Simulation summary

Within PBE+D3(BJ), monoclinic InSb3Te6 [No. 6] is found to have an average volume per atom of 31.1 A^3/atom.
Within SevenNet-l3i5 (machine-learned potential), rock-salt lead sulphide is found to have an average volume per atom of 27.1 A^3/atom. Experiment gives PbS (Fm-3m) a volume of 25.86 Å³/atom (120 K, diffraction).
triclinic Ga2Na2Si3GeO12 [No. 1] was studied in PBEsol, where its average volume per atom equals 10.8 A^3/atom.
Within PBE+D3(BJ), TeSe [P2] is found to have an average volume per atom of 28.1 A^3/atom.
trigonal tellurium [No. 152] was studied in PET-OMat-S (machine-learned potential), where its average volume per atom equals 35.2 A^3/atom. As measured, it has a volume of 33.94 Å³/atom (diffraction).
orthorhombic Mg6SiSnGe [No. 44] was studied in PET-OMAD-S (machine-learned potential), where its average volume per atom equals 22.6 A^3/atom.
r-boron nitride [No. 160] was studied in LDA, where its average volume per atom equals 8.6 A^3/atom. As measured, BN (F-43m) has a volume of 5.91 Å³/atom (diffraction).
tetragonal IrNa4O4 [No. 87] was studied in PBEsol, where its average volume per atom equals 13.2 A^3/atom.